First-principles data

[DFT-LDA] Al2Te3 [R3], +4.5% shear strain between [1-100] and [0001]: me* = 0.30 m₀
[r2SCAN meta-GGA] Al3Ga3P4As2 [Pmm2]: theoretical direct band gap = 1.834 eV
[DFT (PBE)] ZnNiLa [P-62m]: density of states within about 0.2 eV of the Fermi energy = 0.724 states/eV per atom
[rSCAN] HfSn2Te4Se2, sheet, on the lattice of Sn2GeTe4Se2: electron work function = 5.39 eV
[DFT (PBEsol)] Os2ThSi2 [I4/mmm], +1.5% uniaxial strain along [001]: atomic volume = 17.2 Å³ per atom
[rigid-ion Morse (force field)] Li8SnO6 [R-3]: atomic volume = 8.9 Å³ per atom [measured: volume = 8.77 Å³/atom (diffraction)]
[DFT (PBE)] CaPb2Cl6 [I4/mmm]: density = 4.024 g/cm^3, mean NN distance = 2.791 angstrom, unit-cell edge length a = 5.569 angstrom, length of lattice vector c = 17.76 angstrom, average Pb-site bond length (4 nearest neighbors) = 2.904 angstrom
[DFT-LDA] ordered PbS0.25Se0.75 [Pmm2] (remark: doubtful: the gap is so narrow that the bands may be inverted): hole effective mass (harmonic mean over directions) = 0.104 m₀
[PBE+rVV10L] Ge5Si [P-62m]: theoretical bandgap energy = 0.00 eV
[DFT (PBE)] WTiV2O8 [P2/m], +3% uniaxial strain along [001], other dimensions held: density of states within about 0.4 eV of the Fermi energy = 0.460 states/eV per atom, spin polarisation in the vicinity of the Fermi level = 79.42 %, maximum site-projected spin moment = 1.422 μB, strain energy per atom = 7.512 meV atom⁻¹, uniaxial stress σ (positive in tension) = 7.949 GPa
[DFT (PBE)] GaNaSSe, sheet, on the lattice of InGaSSe (remark: doubtful): electron work function = 7.37 eV
[r2SCAN meta-GGA] Ni7Co2Fe2Cu [P-4m2], +3.38% shear strain between [110] and [001]: net magnetic moment μ = 1.19 μB per atom
[SCAN] ordered WTiSi1.5Ge0.5 [Pmm2], +2% biaxial strain in the (010) plane: density of states within about 0.2 eV of the Fermi energy = 0.404 states/eV per atom
[PET-OMAD-S (machine-learned potential)] ZnTe [F-43m]: polycrystalline longitudinal elastic wave velocity vl = 3.745 km s⁻¹, transverse elastic wave velocity in the polycrystal = 2.022 km s⁻¹, θD from elastic constants = 221.2 K [measured: longitudinal speed of sound = 3.8 km/s (298 K), Debye temperature = 223 K]
[DFT (PBE)] NiKCsF6 [F-43m]: shear modulus (VRH average) = 4.76 GPa, VRH-averaged elastic modulus E = 12.99 GPa, second-order elastic constant C11 = 26.28 GPa, second-order elastic constant C12 = 11.15 GPa, second-order elastic constant C44 = 3.45 GPa
[DFT (PBE)] La2NP [R-3m], -3% biaxial strain in the (0001) plane: unit-cell edge length a = 3.867 angstrom, length of lattice vector c = 20.40 angstrom, density = 6.088 g/cm^3, mean NN distance = 2.749 angstrom, shortest P–X distance (X in the first shell) = 2.934 angstrom, distance from P to its farthest first-shell neighbor = 2.934 angstrom